DFT results

[PBE+D3(BJ)] monoclinic AlCl3 (aluminum trichloride) (space group C2/m, No. 12), (001) biaxial strain, ε_∥ = +2%, ε_⊥ = 0 (remark: without LO-TO splitting): top optical phonon = 430 cm⁻¹
[MACE-MPA-0+D3(BJ) (machine-learned potential)] hexagonal BiTeCl (bismuth telluride chloride) (space group P63mc, No. 186), uniaxial strain ∥ [0001]: +1.5% (remark: without LO-TO splitting): top optical phonon = 212 cm⁻¹
[PET-OMAD-S (machine-learned potential)] cubic Ga3Y (space group Pm-3m, No. 221), at the lattice parameters of ScGa3 (remark: without LO-TO splitting): top optical phonon = 253 cm⁻¹
[MACE-MPA-0+D3(BJ) (machine-learned potential)] trigonal Ga2PAs (space group P3m1, No. 156), biaxial ε_∥ = +0.8%, (0001) plane (remark: without LO-TO splitting): top optical phonon = 335 cm⁻¹
[DFT-PBE] Mg2CdZnS4 (space group Pm) (remark: without LO-TO splitting): top optical phonon = 344 cm⁻¹
[PET-MAD-S 1.6+D3(BJ) (machine-learned potential)] Al2AsSb (space group P-4m2) (remark: without LO-TO splitting): top optical phonon = 363 cm⁻¹
[DFT (LDA)] orthorhombic Al3As2Sb (space group Imm2, No. 44), uniaxial strain ∥ [100]: +0.8% (remark: without LO-TO splitting): top optical phonon = 358 cm⁻¹
[DFT (r2SCAN)] CsCdF3 (space group Pm-3m), on the lattice of CsMgF3 (remark: without LO-TO splitting): top optical phonon = 587 cm⁻¹
[SevenNet-0 (machine-learned potential)] Mg2Zn3O5 (space group I-4m2) (remark: without LO-TO splitting): top optical phonon = 594 cm⁻¹
[rev-vdW-DF2] cubic PdPtSi (space group F-43m, No. 216), uniaxial strain ∥ [001]: +1.5% (remark: without LO-TO splitting): top optical phonon = 328 cm⁻¹
[MACE-MPA-0+D3(BJ) (machine-learned potential)] orthorhombic TiSiO4 (titanium orthosilicate) (space group Cmmm, No. 65), biaxial ε_∥ = -2%, (001) plane (remark: without LO-TO splitting): top optical phonon = 893 cm⁻¹
[DFT-PBEsol] trigonal AlGaCu2O4 (space group P-3m1, No. 164), uniaxial strain ∥ [11-20]: -1% (remark: without LO-TO splitting): top optical phonon = 777 cm⁻¹
[PET-OMat-S (machine-learned potential)] RbAu4Ga6 (space group P-6m2) (remark: without LO-TO splitting): top optical phonon = 158 cm⁻¹
[PET-OMat-S (machine-learned potential)] cubic Al2V3N (space group P4132, No. 213) (remark: without LO-TO splitting): top optical phonon = 577 cm⁻¹
[DFT-PBE] trigonal Al2GaSb2As (space group P3m1, No. 156), (10-10) biaxial strain, ε_∥ = +3%, ε_⊥ = 0 (remark: without LO-TO splitting): top optical phonon = 315 cm⁻¹
[PBE+D3(BJ)] hexagonal MoWSe4 (space group P-6m2, No. 187), biaxial ε_∥ = +3%, (0001) plane (remark: without LO-TO splitting): top optical phonon = 340 cm⁻¹
[DFT (r2SCAN)] trigonal GaInP2 (space group P3m1, No. 156) (remark: without LO-TO splitting): top optical phonon = 359 cm⁻¹ [experimental value: GaInP2 (alloy, F-43m): highest zone-centre phonon 372 cm⁻¹ (infrared transmission)]
[DFT-PBE] GaAlSb2 (space group R3m) (remark: without LO-TO splitting): top optical phonon = 307 cm⁻¹
[SevenNet-0 (machine-learned potential)] Mg5S4Se (space group I4/mmm) (remark: without LO-TO splitting): top optical phonon = 296 cm⁻¹
[DFT-PBE] antifluorite dilithium telluride (space group Fm-3m, No. 225), uniaxial strain ∥ [001]: +2.25% (remark: without LO-TO splitting): top optical phonon = 297 cm⁻¹
[GFN1-xTB (tight binding)] cubic In4SbAs3 (space group P-43m, No. 215), biaxial ε_∥ = +2%, (001) plane (remark: without LO-TO splitting): top optical phonon = 218 cm⁻¹
[PET-MAD-S 1.6 (machine-learned potential)] hexagonal W2GeSi (space group P-6m2, No. 187) (remark: without LO-TO splitting): top optical phonon = 452 cm⁻¹
[MACE-MPA-0 (machine-learned potential)] cubic MgK2GeO4 (space group F-43m, No. 216) (remark: without LO-TO splitting): top optical phonon = 868 cm⁻¹
[AM05] B2 AlNi (space group Pm-3m) (remark: without LO-TO splitting): top optical phonon = 309 cm⁻¹
[PET-OMAD-S+D3(BJ) (machine-learned potential)] tetragonal AlGa2PAs2 (space group I-4m2, No. 119) (remark: without LO-TO splitting): top optical phonon = 390 cm⁻¹
[DFT (r2SCAN)] SrCu2O3 (space group Cmmm), at 3 GPa (remark: without LO-TO splitting): top optical phonon = 611 cm⁻¹
[DFT-PBE] rock salt strontia (remark: without LO-TO splitting): top optical phonon = 193 cm⁻¹ [experimental value: highest zone-centre phonon 227 cm⁻¹ (infrared dielectric response)]
[WC] In2ClBr (space group P4/mmm) (remark: without LO-TO splitting): top optical phonon = 140 cm⁻¹
[DFT-PBEsol] cotunnite (PbCl2) (space group Pnma), +2.4% biaxial strain in the (010) plane (remark: without LO-TO splitting): top optical phonon = 219 cm⁻¹
[DFT (r2SCAN)] cubic Sn3Si5 (space group P-43m, No. 215), uniaxial strain ∥ [111]: +2.4% (remark: without LO-TO splitting): top optical phonon = 424 cm⁻¹
[PET-OMAD-S+D3(BJ) (machine-learned potential)] trigonal Cd2AsCl (space group P3m1, No. 156) (remark: without LO-TO splitting): top optical phonon = 227 cm⁻¹
[DFT-PBE] Na2TiMoO6 (space group P4/mmm) (remark: without LO-TO splitting): top optical phonon = 770 cm⁻¹